Simulation summary

hexagonal Co3Pd (P63/mmc)
functional: DFT-r2SCAN
mean interband ε2 from 800 to 2500 nm: 38

tetragonal La2Rh4GaSn3 (P-4m2)
functional: DFT-r2SCAN
unscreened plasma energy of free electrons: 3.71 eV
least unscreened plasma energy over polarisations: 2.33 eV
lowest plasmon: 13.02 eV
sunlight absorbed by an opaque piece: 43 %
daylight through a 10 nm film: 29 %
width of hyperbolic range: 0.00 eV

tetragonal YbRuRhGe2 (I-4m2)
functional: DFT-r2SCAN
mean interband ε2 from 800 to 2500 nm: 26

monoclinic CeCoGa (C2/m)
functional: DFT-r2SCAN
plasma frequency: 1.81 eV
rms Fermi velocity: 1.90 ×10⁵ m/s
resistivity times mean free path: 30.3 ×10⁻¹⁶ Ω m²
lowest plasma frequency: 1.72 eV
highest plasma frequency: 1.94 eV
resistivity times mean free path along best axis: 27.6 ×10⁻¹⁶ Ω m²

orthorhombic Sr4InSi3 (Pmm2)
functional: DFT-r2SCAN
remark: metallic, and in good metals electrons carry most of the heat
bulk over shear modulus: 1.33
longitudinal sound speed: 4.66 km/s
transverse sound speed: 2.86 km/s
mean sound speed: 3.15 km/s
Debye temperature: 302 K
minimum lattice thermal conductivity: 0.60 W/(m K)

V3Fe2 (P4/mmm)
functional: DFT-r2SCAN
plasma frequency: 4.31 eV
rms Fermi velocity: 3.38 ×10⁵ m/s
resistivity times mean free path: 9.79 ×10⁻¹⁶ Ω m²
lowest plasma frequency: 3.32 eV
highest plasma frequency: 4.73 eV
resistivity times mean free path along best axis: 8.22 ×10⁻¹⁶ Ω m²

trigonal Rb3AgPu2O9 (P-3m1)
functional: DFT-r2SCAN
formation energy: -2.1 eV per atom

cubic Mg4Ir7Ge6 (Im-3m)
functional: DFT-r2SCAN
field gradient Vzz (Mg): 2.96 ×10²¹ V/m²
field gradient's asymmetry (Mg): 0.00
quadrupole coupling size (Mg): 14.2 MHz
highest NQR line (Mg): 4.27 MHz
field gradient Vzz (Ge): -5.36 ×10²¹ V/m²
field gradient's asymmetry (Ge): 0.00

rhombohedral copper disulphide (R-3m)
functional: DFT-r2SCAN
daylight through a 10 nm film: 81 %
width of hyperbolic range: 0.11 eV
mean interband ε2 from 800 to 2500 nm: 9.2

hexagonal CaMgCu (P-62m)
functional: DFT-r2SCAN
interband ε2 (0.5 eV): 86
interband ε2 (0.75 eV): 41
interband ε2 (1 eV): 31
interband ε2 (1.25 eV): 23
interband ε2 (1.5 eV): 12
interband ε2 (2 eV): 6.1

monoclinic Ba3Pt2Sn4 (C2/m)
functional: DFT-r2SCAN
elastic constant (C44): 21.0 GPa
elastic constant (C55): 18.1 GPa
elastic constant (C66): 25.4 GPa
elastic constant (C15): 3.9 GPa
elastic constant (C25): -12.7 GPa
elastic constant (C35): -2.8 GPa

tetragonal Nb4SiB (P4/mcc)
functional: DFT-r2SCAN
mean Bader basin volume (Nb): 15.4 Å³
mean Bader basin volume (Si): 16.7 Å³
mean Bader basin volume (B): 11.6 Å³

orthorhombic SrLaAu3 (Cmcm)
functional: DFT-r2SCAN
nearest neighbours (Au–Au): 2.74 Å
nearest neighbours (La–Au): 3.09 Å
nearest neighbours (Sr–Au): 3.32 Å

orthorhombic ZrTaNb3 (Cmcm)
functional: DFT-r2SCAN
field gradient Vzz (Zr): 2.33 ×10²¹ V/m²
field gradient's asymmetry (Zr): 0.25
quadrupole coupling size (Zr): 9.92 MHz
highest NQR line (Zr): 2.94 MHz
field gradient Vzz (Ta): 2.20 ×10²¹ V/m²
field gradient's asymmetry (Ta): 0.62

VWMoRu (F-43m)
functional: DFT-r2SCAN
permittivity at 633 nm (ε1): 8.4
permittivity at 633 nm (ε2): 36

orthorhombic titanium trisulphide (Cmcm)
functional: r2SCAN+SOC
r2SCAN gap with the coupling: 0.41 eV
experimental value: TiS3 (P21/m): band gap 0.9 eV (77 K, photocurrent spectroscopy)